Simulation summary

We ran PW91 on the (001) tetragonal zinc diphosphide surface (13.8 Å film) and found that its calculated band gap E_g is 1.47 eV. In experiments on bulk ZnP2 (P41212), the band gap is 2.21 eV (optical spectra).
We ran LAK on In2SnSiO7 (Cm, no. 8) and found that its calculated band gap E_g is 2.86 eV.
We ran HSE06@PBE on the (11-20) surface of KYS2 (R-3m) (6.1 Å film) and found that its calculated band gap E_g is 3.04 eV. In experiments on KYS2 (R-3m), the band gap is 4.01 eV (doped, band edge in photoluminescence excitation).
We ran RPBE on the (100) silica surface (P2_1, no. 4) (13.1 Å film) and found that its calculated band gap E_g is 1.67 eV. As measured, bulk SiO2 (amorphous, fused silica) has a band gap of 9.0 eV (298 K).
We ran HSE06@PBE on the (10-10) facet of LiBaBi intermetallic (P-62m, no. 189) (7.3 Å film) and found that its calculated band gap E_g is 0.86 eV.
We ran HSE06@PBE on the (010) SnSi2Ge3 surface (Imm2, no. 44) (18.4 Å film, hydrogen-capped) and found that its calculated band gap E_g is 0.95 eV.
We ran DFT (PBE) on Zn4HfZr3O12 (zinc hafnium zirconium oxide) (R3, no. 146) and found that its calculated band gap E_g is 3.78 eV.
We ran DFT-LDA on ScAlGa2S6 (scandium aluminum gallium sulfide) (R3, no. 146) and found that its calculated band gap E_g is 1.22 eV.
When the (0001) alpha-quartz germania surface (P3_221, no. 154) (7.6 Å film) is calculated with GLLB-SC, the calculated band gap E_g is 5.40 eV. Experiment gives bulk GeO2 (hexagonal, quartz type, P3121) a band gap of 6.6 eV.
When a (110) slab of PtFe intermetallic (about 8 Å thick) is calculated with r2SCAN meta-GGA, the calculated band gap E_g is 0.00 eV.
We ran DFT (PBE) on Co2NiCu intermetallic (I4/mmm, no. 139) and found that its calculated band gap E_g is 0.00 eV.
When the (110) rock-salt strontium selenide surface (6.6 Å film) is calculated with GLLB-SC, the calculated band gap E_g is 3.77 eV. Measurements on bulk SrSe (NaCl type, Fm-3m) find an optical gap of 3.73 eV (300 K, absorption edge).
When GeSi2O6 (C2, no. 5) is calculated with HSE06@PBE, the calculated band gap E_g is 6.48 eV.
When a sheet of Cr3AlO4Cl4 (Amm2) (2 layers) is calculated with rev-vdW-DF2, the calculated band gap E_g is 0.82 eV.
We ran r2SCAN meta-GGA on the (11-20) facet of Ag2PdSn intermetallic (P3m1, no. 156) (6.1 Å film) and found that its calculated band gap E_g is 0.00 eV.
We ran HSE06@PBE on an isolated sheet of SnGeS2Se2 (Pm, no. 6) (1 layer) and found that its calculated band gap E_g is 1.00 eV.
When an isolated sheet of Sn8TeS3Se4 is calculated with HSE06@PBE, the calculated band gap E_g is 1.08 eV.
We ran DFT (PBEsol) on the (110) ordered Sc0.6Al0.4N surface (I4/mmm, no. 139) (8.7 Å film) and found that its calculated band gap E_g is 0.82 eV.
We ran HSEsol on the (11-20) surface of Zn2SeTe (P3m1) (4.1 Å film) and found that its calculated band gap E_g is 3.63 eV. In experiments on bulk ZnSe0.5Te0.5 (alloy, F-43m), the band gap is 2.12 eV.
When CdZnO2 (Cmmm) is calculated with r2SCAN0, the calculated band gap E_g is 2.52 eV.
We ran r2SCAN+SOC on the (001) surface of Pd (Fm-3m) (7.8 Å film) and found that its calculated band gap E_g is 0.00 eV. As measured, bulk Pd (Fm-3m) has a band gap of 0 eV (a metal, no gap).
When the (100) WGeSi surface (P4/nmm, no. 129) (6.5 Å film) is calculated with DFT (PBE), the calculated band gap E_g is 0.00 eV.
We ran r2SCAN meta-GGA on the (110) MoReS2Te2 surface (Imm2, no. 44) (15.3 Å film) and found that its calculated band gap E_g is 0.00 eV.
We ran PBE+D3(BJ) on the (11-20) wurtzite gallium phosphide surface (P6_3mc, no. 186) (3.8 Å film) and found that its calculated band gap E_g is 1.97 eV. Experiment gives GaP (wurtzite, P63mc) a band gap of 2.13 eV (nanostructure, 4 K).